First-principles data

Task: estimate the hybrid DFT (HSE06) result for a (010)-oriented surface of Ba3Al2GeSi (Imm2) (12.5 Å slab).
Answer: computed band gap 0.00 eV

Task: estimate the HSE03 result for YAl (Pm-3m).
Answer: computed band gap 0.00 eV

Task: estimate the HSE12s result for Ti6ZnAs2 (P-62m).
Answer: computed band gap 0.00 eV

Q: What does DFT (PBEsol) give for a (010)-oriented surface of TaO2 (P21/c) (4.8 Å slab)?
A: The computed band gap is 0.52 eV.
In experiments on TaO2 (P42/mnm), the band gap is 0.3 eV (film, spectroscopic ellipsometry).

Task: estimate the HSEsol result for a (110)-oriented surface of YSc2Pd3 (P4/mmm) (7.1 Å slab).
Answer: computed band gap 0.00 eV

Task: estimate the HISS result for a (0001)-oriented surface of Cs2ThI6 (P-3m1) (6.8 Å slab).
Answer: computed band gap 4.57 eV

Q: What does HISS give for the (110) surface of CuMoO4 (Cmcm) (4.8 Å film)?
A: The computed band gap is 4.42 eV.

Task: estimate the BEEF-vdW result for Ti3Co2Cu (P-3m1).
Answer: computed band gap 0.00 eV

Q: What does DFT (r2SCAN) give for a (010)-oriented surface of Au3In2Sb (Cmcm) (7.4 Å slab)?
A: The computed band gap is 0.00 eV.

Task: estimate the SOGGA11 result for Cd2ZnHg5S2Te6 (Cm).
Answer: computed band gap 0.53 eV

Q: What does hybrid DFT (HSE06) give for a slab model of the (10-10) surface of Rb2O (ca. 14 Å thick)?
A: The computed band gap is 0.88 eV.

Q: What does HISS give for a slab model of the (110) surface of MnPtCuAl (~11 Å thick, outermost Al replaced by In)?
A: The computed band gap is 0.00 eV.

Q: What does hybrid DFT (HSE06) give for a slab model of the (11-20) surface of ordered InP0.75As0.25 (around 10 Å thick, {110} surface in the parent cubic setting, substitutional Sb on the outermost As sites)?
A: The computed band gap is 1.53 eV.

Task: estimate the r2SCAN+D3(BJ)-ATM result for ScZn4Ga2 (P2/m).
Answer: computed band gap 0.00 eV

Task: estimate the TASK result for Pd3NiSi2Ge2 (Pm).
Answer: computed band gap 0.00 eV

Task: estimate the SOGGA result for the (010) surface of Ba5ZnIn2 (Pbam) (7.1 Å film).
Answer: computed band gap 0.00 eV